Calculated properties

Within r2SCAN+rVV10, orthorhombic Pd₂Se₃ in Pmmn is found to have an atomic volume of 23.7 Å³/atom.

Within r2SCAN+rVV10, thiospinel CuZr₂S₄ is found to have an atomic volume of 19.9 Å³/atom.

RbLi2P in Pmmn was studied in r2SCAN+rVV10, where its atomic volume equals 23.1 Å³/atom.

Within r²SCAN, rhombohedral Ba₃Tm₄O₉ in R32 is found to have an atomic volume of 16.3 Å³/atom. Measurements on Ba3Tm4O9 (R3) find a volume of 16.51 Å³/atom (diffraction).

monoclinic Ba₃LaO₄ in C2/m was studied in r2SCAN+rVV10, where its atomic volume equals 19.7 Å³/atom.

Within r2SCAN+U+rVV10, orthorhombic CuMnVO₄ in Cmcm is found to have an atomic volume of 11.5 Å³/atom. Experimentally, CuMnVO4 (Cmcm) has a volume of 11.67 Å³/atom (293 K, diffraction).

scheelite-type silver(I) perrhenate was studied in r²SCAN, where its atomic volume equals 13.9 Å³/atom. In the lab, it shows a volume of 14.18 Å³/atom (297 K, diffraction).

Within r2SCAN+rVV10, trigonal Ca₂Ga₂SeS₄ in P-3m1 is found to have an atomic volume of 23.1 Å³/atom.

Within r2SCANh, rhombohedral LiBi₃O₆ in R3 is found to have an atomic volume of 14.1 Å³/atom.

trigonal potassium sulphite (K₂SO₃) in P-3m1 was studied in r²SCAN, where its atomic volume equals 17.7 Å³/atom.

trigonal ordered Mg₀.₂Zn₀.₈Se in P3m1 was studied in r²SCAN, where its atomic volume equals 23.4 Å³/atom.

Within r²SCAN, tetragonal Pd₅CdP in P4/mmm is found to have an atomic volume of 15.5 Å³/atom.